We ran r2SCAN on the (010) surface of HfTa2Nb2C5 (Cm) (8.9 Å film) (remark: doubtful) and found that its electronic DOS in a window of about ±0.2 eV centered on the Fermi energy is 0.295 states/eV per atom.

We ran optB88-vdW on the (10-11) surface of hcp rhodium metal (10.3 Å film) and found that its electronic DOS in a window of about ±0.2 eV centered on the Fermi energy is 1.740 states/eV per atom.

We ran PBE+D3(BJ) on BiSbTe3 (Cm) and found that its a is 15.37 angstrom, its lattice parameter b is 4.278 angstrom, its unit-cell parameter c is 9.682 angstrom, its density ρ is 7.461 g/cm3, its mean nearest-neighbour distance is 2.943 angstrom and its interaxial angle β in the conventional cell is 94.13 °.

When the (11-20) surface of Y2ClF (R3m, no. 160) (7.4 Å film) is calculated with PBE, the γ_surf is 0.6 J/m2.

We ran HSE06@PBE on the (0 0 1) surface of SnAg2BaS4 (I222, no. 23) (4.2 Å film) and found that its electron affinity χ is 3.5 eV.

We ran RPBE on neutral S on the Se site in a sheet of Mo3Se2S4 (36-atom cell) and found that its computed width of the largest electronic gap close to EF is 1.583 eV and its computed energy gap between occupied and unoccupied states is 1.583 eV.

When the (111) surface of L12 Ni3Fe (Pm-3m) (4.1 Å film) is calculated with PBE, the γ_surf is 2.0 J/m2.

When In2GaSb3 (Imm2) is calculated with LAK (remark: doubtful: the gap is so narrow that the bands may be inverted), the harmonic mean of the directional hole effective masses is 0.055 m_e.

When W substituting for V in VFeN2 (P-4m2) (1 in 8) is calculated with PBEsol, the electronic DOS in a window of about ±0.4 eV centered on the Fermi energy is 0.817 states/eV per atom, the electron spin polarization in an energy window around EF is -2.07 % and the largest local spin magnetic moment μ_spin is 0.250 μ_B.

When the (1 1 0) surface of SnCuAs2 (I-42d, no. 122) (8.2 Å film) is calculated with PBE, the electron work function is 4.8 eV.

We ran LDA on the (110) surface of PdAu (Pm-3m) (13.7 Å film) and found that its electron work function is 5.6 eV.

We ran PBE on the (11-20) surface of HfVN2 (P-6m2) (4.5 Å film) and found that its electron work function is 3.5 eV.

When C on the As site in CuMgAs (P4/nmm, no. 129) (1 in 8) is calculated with PBE+D3(BJ) (remark: doubtful: it includes the strain energy of another functional's geometry), the substitutional energy is 3.5 eV.

Measurements on Zn2MgO3 (alloy, P63mc) find a band gap of 3.99 eV (film, optical transmission). We ran PBE+D3(BJ) on Zn2MgO3 (P3m1, no. 156) and found that its computed band gap Eg is 1.3 eV.

When the (1 1 1) surface of fluorite-type strontium chloride (Fm-3m, no. 225) (16.0 Å film) is calculated with PBE, the ionization potential (IP) is 7.3 eV.

We ran PBE on the (0 1 0) surface of orthorhombic cesium lead tribromide (Pnma, no. 62) (9.3 Å film) and found that its electron affinity χ is 2.7 eV.